Compound, Space group, Case, Theory, Remark, Result, lab value
MgSbTe2I, "C2/m, #12", -, PET-OMAD-S (machine-learned potential), -, GH 14.09 GPa; Hill Young's modulus EH 35.18 GPa; ν_VRH 0.249; polycrystalline longitudinal elastic wave velocity vl 2.761 km s⁻¹; transverse elastic wave velocity in the polycrystal 1.597 km s⁻¹; θD^el 166.6 K, -
MnPtCu2, "P4/mmm, #123", at p = 2.5 GPa, GGA-PBEsol, -, "density of states within about 0.2 eV of the Fermi energy 0.346 states/eV per atom; ⟨vF⟩ 5.020 10⁵ m/s; spin polarisation in the vicinity of the Fermi level -23.94 %; largest atomic spin magnetic moment 3.781 μ_B; E_MCA (positive: easy axis, negative: easy plane) -0.315 meV atom⁻¹; MCA energy density (+ easy axis, − easy plane) -3.953 MJ/m³", -
Al2NP, "R3m, #160", -, SCAN, -, cell volume per atom 15 Å³ per atom, -
PtTe, "R-3m, #166", "+1.5% shear, axes [11-20] and [1-100]", r2SCAN+D3(BJ), -, density of states within about 0.2 eV of the Fermi energy 0.439 states/eV per atom; ⟨vF⟩ 8.414 10⁵ m/s; energy difference ΔE with respect to the unstrained lattice 0.646 meV atom⁻¹; shear stress σs 0.599 GPa, -
V5Ru3, P4/mmm, -, GGA-PBEsol, -, cell volume per atom 13 Å³ per atom, -
Ga7P2Bi2Sb3, "R3m, #160", -, optPBE-vdW, -, cell volume per atom 29 Å³ per atom, -
KAlHfTiO6, "F-43m, #216", -, MACE-MPA-0 (machine-learned potential), without LO-TO splitting, maximum zone-center phonon frequency (no LO-TO splitting) 854 cm^-1, -
La3Co2N6, "I4/mmm, #139", -, PET-OMat-S (machine-learned potential), -, cell volume per atom 13 Å³ per atom, -
PtCu3Al6, "P3m1, #156", -, r²SCAN, -, ΔHf -0.4 eV atom⁻¹, -
ScIrCoGe, "F-43m, #216", at p = 15 GPa, r²SCAN, -, density of states within about 0.2 eV of the Fermi energy 0.269 states/eV per atom; ⟨vF⟩ 5.341 10⁵ m/s; spin polarisation in the vicinity of the Fermi level 88.73 %; largest atomic spin magnetic moment 1.202 μ_B, -
cinnabar-type CdTe, -, "+3% shear, axes [11-20] and [1-100]", HSE, -, calculated band gap 1.0 eV, unstrained CdTe (phase not stated): band gap 1.5 eV (rounded value)
CdHg7S5Se3, "P3m1, #156", -, SevenNet-0 (machine-learned potential), -, GH 11.70 GPa; Hill Young's modulus EH 32.35 GPa; elastic modulus C11 63.15 GPa; elastic modulus C12 40.09 GPa; elastic modulus C13 33.41 GPa; elastic modulus C33 70.54 GPa, -
In2Cu3SnSb3, "Cm, #8", +3% strain applied along the [010] axis, PET-MAD-S 1.6 (machine-learned potential), -, energy difference ΔE with respect to the unstrained lattice 1.004 meV atom⁻¹; stress along the uniaxial loading direction (positive for tension) 0.358 GPa, -
BaMn2As2, "I4/mmm, #139", -2% (100) biaxial strain, GGA-PBEsol, -, unit-cell edge length c 12.76 Å; crystal density 6.480 g cm⁻³; average distance from each atom to its closest neighbor 2.612 Å; minimum distance from Ba to its nearest neighbors 3.349 Å; d_max from Ba to its first coordination shell 4.058 Å; strain component in the direction normal to (100) 1.214 %, "unstrained BaMn2As2 (tetragonal ThCr2Si2-type, I4/mmm): a = 4.168, c = 13.468 Å (300 K, neutron powder diffraction)"
GeSi5, "P3m1, #156", +2.4% strain applied along the [11-20] axis, r²SCAN, -, mean strain normal to the load axis -0.419 %, -
Sr2Zn4Ga3Sn, P-4m2, -1.2% biaxial strain in the (110) plane, PET-OMat-S (machine-learned potential), -, energy difference ΔE with respect to the unstrained lattice 1.798 meV atom⁻¹; mean biaxial stress (tension positive) -1.087 GPa, -
GeBiTe3, "R-3, #148", -, PBEsol+D3(BJ), -, ΔHf -0.1 eV atom⁻¹, -
Mo2O2ICl7, P1, at 2 GPa, HSE, -, calculated band gap 1.2 eV, -
Zr6ZnBi2, "P-62m, #189", -, HSE, -, elastic modulus C33 152.7 GPa; elastic modulus C44 73.85 GPa; ν_VRH 0.261; polycrystalline longitudinal elastic wave velocity vl 4.801 km s⁻¹; transverse elastic wave velocity in the polycrystal 2.732 km s⁻¹; θD^el 320.1 K, -
PtZn2Ga, "P63/mmc, #194", -, GGA-PBEsol, "doubtful: the k-mesh, or the interpolation on it, may be too coarse", density of states within about 0.2 eV of the Fermi energy 0.222 states/eV per atom, -
Cs4HgP2, "R-3m, #166", -, GGA-PBEsol, -, elastic modulus C33 32.69 GPa; elastic modulus C44 4.62 GPa; ν_VRH 0.305; polycrystalline longitudinal elastic wave velocity vl 2.291 km s⁻¹; transverse elastic wave velocity in the polycrystal 1.214 km s⁻¹; θD^el 115.1 K, -
MnAu2Ag6, "P-1, #2", -, GGA-PBEsol, -, cell volume per atom 16 Å³ per atom, -
Ir5Cu, "P4/mmm, #123", -, PET-OMAD-S (machine-learned potential), -, cell volume per atom 14 Å³ per atom, -
VTe3, "Cmcm, #63", at p = 2 GPa, LDA, -, density of states within about 0.2 eV of the Fermi energy 0.496 states/eV per atom, -